Ce2NBr3 (I41/a): theory against experiment

Volume. Calculations give 27.48 Å³/atom with r2SCAN+U. Measurements give 26.93 Å³/atom (diffraction).